As measured, ZnS0.4Se0.6 (alloy, F-43m) has a band gap of 2.83 eV (film, optical transmittance).
Q: What does OFR2 give for Cu_Zn (site 3 of 3) in ordered ZnS0.4Se0.6 (No. 8) (1 in 15)?
A: The calculated max. energy gap near EF is 1.358 eV and the calculated energy separation between the highest filled and lowest empty states is 0.000 eV.

Q: What does r²SCAN give for N_O in CsRb2IrO4 (No. 119) (1 in 16)?
A: The a is 6.619 Å, the lattice parameter c is 7.681 Å, the mean nearest-neighbor distance dNN of the dopant site is 1.715 Å and the ΔV/V (per-atom volumes) is 0.407 %.

Task: estimate the r²SCAN result for the ScAsS(100) surface (No. 129) (7.3 Å film).
Answer: electron affinity 4.37 eV

Task: estimate the PBEsol+D3 result for H6SeSBr2 (No. 160) (remark: doubtful: it relaxed to a cell whose proportions differ from the given one's by over 8%).
Answer: heat of formation -0.47 eV per atom

Task: estimate the mTASK result for Br_Se (site 1 of 4) in ordered In0.875Ga0.125Se0.5S0.5 (No. 1) (1 in 8) (remark: doubtful).
Answer: net spin magnetisation per cell 1 μB

Task: estimate the GGA-PBEsol result for Se_S (site 4 of 4) in Nb6InS8 (No. 143) (12.5% Se).
Answer: electronic density of states near the Fermi level (within about 0.4 eV) 0.361 states/eV per atom

Task: estimate the GGA-PBEsol result for the HfNbCS(11-20) surface (No. 187) (5.0 Å film).
Answer: vacuum work function 3.67 eV

Q: What does r²SCAN give for Co substituting for Ir in Sr2CaIr (Pnma) (1 in 8)?
A: The energy of substitution is 2.41 eV.